Calculated properties

When a selenium dopant on an oxygen site (Se_O) (site 1 of 3) in BiBO3 (space group P2_1/c) (1 of 24 replaced) is calculated with PBEsol+D3(BJ), the calculated maximum bandgap in the neighbourhood of the Fermi energy is 3.042 eV and the calculated energy separation between the highest filled and lowest empty states is 3.042 eV.

When neutral antisite antimony on the vanadium sublattice (Sb_V) in VSbO5 (space group C2/c) (cell size N_atoms = 28) is calculated with DFT-HSE06, the calculated maximum bandgap in the neighbourhood of the Fermi energy is 3.740 eV and the calculated energy separation between the highest filled and lowest empty states is 3.740 eV.

We ran SCAN+rVV10 on a chromium dopant on a magnesium site (Cr_Mg) in zinc-blende MgSe (space group F-43m) (doped with 6.25% chromium) and found that its calculated maximum bandgap in the neighbourhood of the Fermi energy is 1.719 eV and its calculated energy separation between the highest filled and lowest empty states is 0.000 eV. Measurements on undoped MgSe (zinc blende, F-43m) find a band gap of 4.05 eV (300 K).

We ran DFT-HSE06 on Rb2AuBi (space group Cmcm) and found that its calculated maximum bandgap in the neighbourhood of the Fermi energy is 1.283 eV and its calculated energy separation between the highest filled and lowest empty states is 1.283 eV.

We ran DFT-HSE06 on a silver dopant on a zinc site (Ag_Zn) in LN-type ZnTiO3 (doped with 25% silver) and found that its calculated maximum bandgap in the neighbourhood of the Fermi energy is 2.898 eV, its calculated energy separation between the highest filled and lowest empty states is 0.094 eV, its net spin magnetisation per cell is 1 μ_B and its largest atomic spin magnetic moment is 0.407 μ_B. Experiment gives undoped ZnTiO3 (R-3) a band gap of 3.1 eV.

We ran DFT (LDA) on a neutral vacancy on the selenium sublattice (V_Se) (next to 1 As) in a sheet of AsSe2 (cell size N_atoms = 30) and found that its calculated maximum bandgap in the neighbourhood of the Fermi energy is 0.979 eV and its calculated energy separation between the highest filled and lowest empty states is 0.979 eV.

We ran evGW0@r²SCAN on cubic double perovskite Sr2AlTaO6 and found that its calculated maximum bandgap in the neighbourhood of the Fermi energy is 5.840 eV and its calculated energy separation between the highest filled and lowest empty states is 5.840 eV.

When a zirconium dopant on a lanthanum site (Zr_La) in MgLa2GeO6 (space group R-3) (1 of 6 replaced) is calculated with DFT-HSE06, the calculated maximum bandgap in the neighbourhood of the Fermi energy is 4.435 eV, the calculated energy separation between the highest filled and lowest empty states is 1.236 eV, the net spin magnetisation per cell is 1 μ_B and the largest atomic spin magnetic moment is 0.705 μ_B.

We ran HSE12s on a phosphorus dopant on a selenium site (P_Se) (next to 1 Cd and 3 Mg) in MgCdZnSe3 (space group P3m1) (1 of 12 replaced) (remark: doubtful: a missing or small moment may come from starting with too little spin, or none) and found that its calculated maximum bandgap in the neighbourhood of the Fermi energy is 2.119 eV, its net spin magnetisation per cell is 0.000 μ_B and its largest atomic spin magnetic moment is 0.000 μ_B.

We ran DFT-HSE06 on As substituting for P in a sheet of P (1 in 48) and found that its calculated maximum bandgap in the neighbourhood of the Fermi energy is 1.582 eV and its calculated energy separation between the highest filled and lowest empty states is 1.582 eV.

We ran r²SCAN-L on AgGaTe2 (space group I-42d) and found that its calculated maximum bandgap in the neighbourhood of the Fermi energy is 0.613 eV and its calculated energy separation between the highest filled and lowest empty states is 0.613 eV. When AgGaTe2 (I-42d) is measured, the band gap is 1.32 eV (chalcopyrite, 300 K).

When a neutral Au interstitial in NaAuPbSe2 (space group P-1) (30-atom cell) is calculated with DFT-HSE06, the calculated maximum bandgap in the neighbourhood of the Fermi energy is 1.234 eV and the calculated energy separation between the highest filled and lowest empty states is 0.000 eV.

We ran HISS on a selenium dopant on a sulfur site (Se_S) (site 2 of 6) in KP2BiS6 (space group P2_1) (1 of 24 replaced) and found that its calculated maximum bandgap in the neighbourhood of the Fermi energy is 3.540 eV and its calculated energy separation between the highest filled and lowest empty states is 3.540 eV. In the lab, KP2BiS6 (P21) shows an optical gap of 2.3 eV (give or take 0.1, at room temperature, by diffuse reflectance, on a powder).

When an arsenic dopant on a phosphorus site (As_P) (4-fold site) in Sr2Zn2P3 (space group P-1) (1 of 12 replaced) is calculated with DFT-HSE06, the calculated maximum bandgap in the neighbourhood of the Fermi energy is 0.875 eV and the calculated energy separation between the highest filled and lowest empty states is 0.875 eV.

We ran DFT-HSE06 on an indium dopant on an aluminum site (In_Al) in ZnAl2Te4 (space group P-42m) (1 of 8 replaced) and found that its calculated maximum bandgap in the neighbourhood of the Fermi energy is 2.046 eV and its calculated energy separation between the highest filled and lowest empty states is 2.046 eV.

When a germanium dopant on an arsenic site (Ge_As) (site 3 of 4) in In2AlPAs2 (space group P3m1) (1 of 16 replaced) is calculated with DFT-HSE06 (remark: doubtful), the calculated maximum bandgap in the neighbourhood of the Fermi energy is 0.729 eV.

When B substituting for Ga (next to 1 As and 3 P) in InGa3P3As (space group Amm2) (1 in 12) is calculated with DFT-HSE06, the calculated maximum bandgap in the neighbourhood of the Fermi energy is 1.619 eV and the calculated energy separation between the highest filled and lowest empty states is 1.619 eV.

When a neutral vacancy on the cesium sublattice (V_Cs) in Cs2TiBr5I (space group I4mm) (cell size N_atoms = 36) is calculated with DFT-HSE06, the calculated maximum bandgap in the neighbourhood of the Fermi energy is 2.285 eV and the calculated energy separation between the highest filled and lowest empty states is 0.000 eV.

When Lu2O2Se (space group P6_3/mmc) is calculated with HSE12, the calculated maximum bandgap in the neighbourhood of the Fermi energy is 3.292 eV and the calculated energy separation between the highest filled and lowest empty states is 3.292 eV.

We ran DFT-PBEsol on CdIn2Se4 (space group I-42m) and found that its calculated maximum bandgap in the neighbourhood of the Fermi energy is 0.768 eV and its calculated energy separation between the highest filled and lowest empty states is 0.768 eV. When CdIn2Se4 (P-42m) is measured, the band gap is 1.55 eV (photocurrent spectral response in a photoelectrochemical cell).

We ran DFT-HSE06 on an yttrium dopant on a lanthanum site (Y_La) in Rb2AcLaSe4 (space group P2/m) (1 of 4 replaced) and found that its calculated maximum bandgap in the neighbourhood of the Fermi energy is 3.133 eV and its calculated energy separation between the highest filled and lowest empty states is 3.133 eV.

When a selenium dopant on an oxygen site (Se_O) (1-fold site) in α-V2O5 (1 of 20 replaced) is calculated with evGW0@r²SCAN, the calculated maximum bandgap in the neighbourhood of the Fermi energy is 3.141 eV and the calculated energy separation between the highest filled and lowest empty states is 3.141 eV. When undoped V2O5 (Pmmn) is measured, the band gap is 2.4 eV.

We ran DFT-HSE06 on a neutral Hg vacancy in HgZn3S3Te (space group Cm) (32-atom cell) (remark: doubtful) and found that its calculated maximum bandgap in the neighbourhood of the Fermi energy is 0.349 eV, its net spin magnetisation per cell is 0.000 μ_B and its largest atomic spin magnetic moment is 0.078 μ_B.

When a copper dopant on a zinc site (Cu_Zn) in RbZnInAs2 (space group C2/m) (1 of 6 replaced) is calculated with DFT-HSE06, the calculated maximum bandgap in the neighbourhood of the Fermi energy is 0.792 eV and the calculated energy separation between the highest filled and lowest empty states is 0.000 eV.

When an antimony dopant on a tantalum site (Sb_Ta) in LiNbO3-type LiTaO3 (1 of 14 replaced) is calculated with DFT-r2SCAN, the calculated maximum bandgap in the neighbourhood of the Fermi energy is 4.367 eV and the calculated energy separation between the highest filled and lowest empty states is 4.367 eV. Experimentally, undoped LiTaO3 (R3c) has a band gap of 4.7 eV.

We ran vdW-DF3-opt1 on WMo2S3Se3 (space group P3m1) and found that its calculated maximum bandgap in the neighbourhood of the Fermi energy is 0.730 eV and its calculated energy separation between the highest filled and lowest empty states is 0.730 eV.

We ran DFT-HSE06 on a germanium dopant on a zinc site (Ge_Zn) in wurtz-stannite Cu2ZnSiS4 (1 of 4 replaced) and found that its calculated maximum bandgap in the neighbourhood of the Fermi energy is 2.560 eV and its calculated energy separation between the highest filled and lowest empty states is 2.560 eV. Experiment gives undoped Cu2ZnSiS4 (orthorhombic, wurtzite-derived, Pmn21) a band gap of 3.25 eV.

We ran DFT-HSE06 on a bismuth dopant on a sulfur site (Bi_S) (site 3 of 3) in AgCd2GaS4 (space group Pmn2_1) (1 of 16 replaced) and found that its calculated maximum bandgap in the neighbourhood of the Fermi energy is 1.005 eV, its calculated energy separation between the highest filled and lowest empty states is 1.005 eV and its net spin magnetisation per cell is 1 μ_B. In experiments on undoped AgCd2GaS4 (Pmn21), the band gap is 2.28 eV (single crystal, 297 K, optical absorption edge).

We ran HSEsol on a bismuth dopant on an arsenic site (Bi_As) in As2Te3 (space group P-1) (1 of 18 replaced) and found that its calculated maximum bandgap in the neighbourhood of the Fermi energy is 0.482 eV and its calculated energy separation between the highest filled and lowest empty states is 0.482 eV. When undoped As2Te3 (amorphous) is measured, the optical gap is 0.82 eV (298 K, Tauc gap).

When a neutral vacancy on the copper sublattice (V_Cu) in LiLa2CuO2S2 (space group P-4m2) (cell size N_atoms = 32) is calculated with DFT-HSE06, the calculated maximum bandgap in the neighbourhood of the Fermi energy is 3.534 eV and the calculated energy separation between the highest filled and lowest empty states is 0.000 eV.

We ran DD-r²SCANH on a neutral vacancy on the oxygen sublattice (V_O) (site 4 of 4) in monazite-type LaAsO4 (space group P2_1/c) (cell size N_atoms = 24) and found that its calculated maximum bandgap in the neighbourhood of the Fermi energy is 6.514 eV and its calculated energy separation between the highest filled and lowest empty states is 6.514 eV.

When an oxygen dopant on a fluorine site (O_F) (site 1 of 3) in a sheet of In3SeF7 (1 of 21 replaced) is calculated with HISS, the calculated maximum bandgap in the neighbourhood of the Fermi energy is 4.194 eV, the calculated energy separation between the highest filled and lowest empty states is 0.106 eV, the net spin magnetisation per cell is 1 μ_B and the largest atomic spin magnetic moment is 0.331 μ_B.